Computed values

When Mg8Si3Ge (Pm-3m) is calculated with PET-OMat-S (machine-learned potential), the ΔH_f is -0.2 eV atom⁻¹. We ran HSE12s on the Mg_Si defect in orthorhombic platinum silicide (Pnma) (1 out of 16) and found that its electronic DOS in a window of about ±0.4 eV centered on the Fermi energy is 0.185 states/eV per atom. We ran GGA-PBEsol on a (001) film of ScPdIn2 (approximately 11 Å thick, indexed in the ordered unit cell, with Al on the outermost In sites) and found that its average nearest-neighbor distance ⟨d_NN⟩ is 2.669 Å, its thickness t measured between outermost atomic centres is 9.502 Å and its minimum distance d_min from a substitution site to any atom in the rest of the slab is 2.543 Å. When Mg substituting for Ir in IrGe4 (P3121) (1 in 6) is calculated with rev-vdW-DF2, the electronic DOS in a window of about ±0.4 eV centered on the Fermi energy is 0.295 states/eV per atom. When the As_N defect in Sc3InN2 (P6_3/mmc) (1 out of 12) is calculated with HSE (remark: doubtful), the electronic DOS in a window of about ±0.4 eV centered on the Fermi energy is 0.272 states/eV per atom. When a (110) slab of sodium tetrafluoroaluminate (Cmcm) (10.6 Å thin film) is calculated with HSEsol, the electron affinity is 1.4 eV. We ran HSE on a (110) slab of BaPdS2 (Cmcm) (11.3 Å thin film) and found that its theoretical band gap is 1.7 eV. When the In_Sn defect (site 7 of 8) in Sn8Ge3Si5 (Pm) (1 out of 16) is calculated with GGA-PBEsol, the electronic DOS in a window of about ±0.4 eV centered on the Fermi energy is 0.150 states/eV per atom. We ran GGA-PBEsol on Au3In3Sn2 (Pmm2) and found that its cell length a is 3.338 Å, its b-axis length is 3.369 Å, its c-axis lattice parameter is 15.87 Å, its crystal density is 10.91 g cm⁻³, its average nearest-neighbor distance ⟨d_NN⟩ is 3.037 Å and its minimum nearest-neighbour distance is 2.839 Å. We ran GGA-PBEsol on a (010) film of SrNiF4 (approximately 7 Å thick, indexed in the ordered unit cell, with H on the outermost F sites) (remark: doubtful) and found that its theoretical band gap is 0.3 eV. When a (100) slab of Pb2SeTe (Pmmn) (8.8 Å thin film) is calculated with PET-OMat-S (machine-learned potential), the γ_surf is 0.2 J/m2. We ran EAM (force field) on a (110) slab of Co2Ni3 (I4/mmm) (5.2 Å thin film) and found that its γ_surf is 2.7 J/m2. We ran r²SCAN+rVV10+SOC on a (11-20) slab of MgPb3S4 (R-3m) (10.1 Å thin film) (remark: doubtful: it includes the strain energy of another functional's geometry) and found that its γ_surf is 0.6 J/m2. We ran HSE on a (100) slab of ZrNb2C2 (Immm) (9.7 Å thin film) (remark: doubtful: it includes the strain energy of another functional's geometry) and found that its γ_surf is 3.3 J/m2. We ran HSE on a neutral Se vacancy (site 2 of 2) in Y8PSe4S3 (R-3m) (32-atom cell, from the pure elements) (remark: doubtful: it includes the strain energy of another functional's geometry) and found that its energy of formation is 4.1 eV. We ran r²SCAN on Ti5Mo3 (Pmm2) and found that its electronic DOS in a window of about ±0.4 eV centered on the Fermi energy is 1.342 states/eV per atom. We ran r²SCAN on the (100) surface of VMn2Al5 (I4/mmm) (3.8 Å film) and found that its electronic DOS in a window of about ±0.2 eV centered on the Fermi energy is 0.714 states/eV per atom, its spin polarisation in the vicinity of the Fermi level is -42.50 % and its max. atomic spin moment m_s is 3.424 μB. We ran r²SCAN on a neutral Mn vacancy (6-fold site) in CaMn7O12 (Im-3) (40-atom cell) (remark: not the ground state) and found that its electronic DOS in a window of about ±0.4 eV centered on the Fermi energy is 0.130 states/eV per atom, its spin polarisation in the vicinity of the Fermi level is 99.98 %, its cell spin magnetic moment is 47 μB and its max. atomic spin moment m_s is 3.439 μB. We ran GGA-PBEsol on a (110) film of SrCd2 (roughly 11 Å in thickness, outermost Cd sites occupied by Zn) and found that its work function Φ is 3.1 eV. We ran GGA-PBEsol on a (100) slab of tetragonal double perovskite barium holmium tantalate (5.9 Å thin film) and found that its average nearest-neighbor distance ⟨d_NN⟩ is 2.068 Å, its vertical distance between the film's topmost and bottommost nuclei is 4.901 Å and its minimum nearest-neighbour distance is 1.842 Å. When BiBr3 (R-3) is calculated with DFT-LDA, the V/N is 32 Å³/atom. Experimentally, BiBr3 (C2/m) has a volume of 36.37 Å³/atom (diffraction). We ran GGA-PBEsol on CaMgLaAg (P4mm) and found that its lowest zone-center optical phonon frequency (negative if imaginary) is 83.41 cm-1. When SrSiV2O8 (P-3) is calculated with BEEF-vdW (remark: doubtful), the reciprocal of the direction-averaged inverse hole effective mass is 1.877 mₑ. We ran HSE on Cs2GeSe3 (C2/m) and found that its cell length a is 14.66 Å, its b-axis length is 7.514 Å and its c-axis lattice parameter is 10.63 Å.